First-principles data

Q: What does hybrid DFT (HSE06) give for Mg3O(OH)4 [#164]?
A: The theoretical band gap is 5.84 eV.

Task: estimate the r2SCAN+rVV10 result for TaNi2Te3 [#11].
Answer: density 8.28 g/cm³, energy above competing phases 2 meV/atom, cohesive energy 4.66 eV/atom and states at Fermi level 0.38 per eV per atom

Q: What does r2SCAN+U give for Co2As2O5 [#2]?
A: The density is 4.76 g/cm³.

Q: What does DFT (r2SCAN) give for Gd3Ni7B2 [#194]?
A: The volume is 13.2 Å³/atom.

Q: What does hybrid DFT (HSE06) give for CsSr2Nb3O10 [#123]?
A: The net magnetic moment is 0.00 μB/atom.

Task: estimate the DFT (r2SCAN) result for the (1-22) surface of MnFe4Ga [P-1].
Answer: surface energy 2.03 J/m2

Task: estimate the hybrid DFT (HSE06) result for Sb3AsS6 [#26].
Answer: theoretical band gap 1.44 eV

Q: What does DFT (r2SCAN) give for a (111)-oriented surface of silver(I) hexafluorophosphate [#225]?
A: The surface energy is 0.06 J/m2.

Q: What does hybrid DFT (HSE06) give for SrPb2SnTe4 [#166]?
A: The theoretical least direct gap is 1.21 eV.

Task: estimate the DFT (r2SCAN) result for a (100)-oriented surface of NbNi15Sb4 [#12] (without spin polarization).
Answer: surface energy 1.22 J/m2

Task: estimate the hybrid DFT (HSE06) result for SrAl2As2O7 [#155].
Answer: theoretical band gap 5.62 eV

Task: estimate the diffusion Monte Carlo on cohesion (with LDA's fixed nodes, against r2SCAN) result for β-tellurium(VI) oxide.
Answer: correction by diffusion Monte Carlo to the cohesive energy -0.35 eV per atom

Q: What does DFT (r2SCAN) give for SrNi2P4 [Fddd]?
A: The density is 4.68 g/cm³, the energy above competing phases is -27 meV/atom, the cohesive energy is 4.25 eV/atom and the states at Fermi level is 0.34 per eV per atom.

Task: estimate the r2SCAN+U result for a (001)-oriented surface of MgFeCrO4 [#74] (remark: may be polar).
Answer: surface energy 1.64 J/m2

Task: estimate the phonons alone in r2SCAN, at 300 K result for Zr2TiN [#71].
Answer: mean free path of electrons at 300 K in r2SCAN 5.0 nm

Task: estimate the r2SCAN+rVV10 result for the (110) surface of zinc-blende InAs [F-43m].
Answer: ionization energy 5.10 eV
Experimentally, it has an ionisation energy of 5.42 eV ((110) face).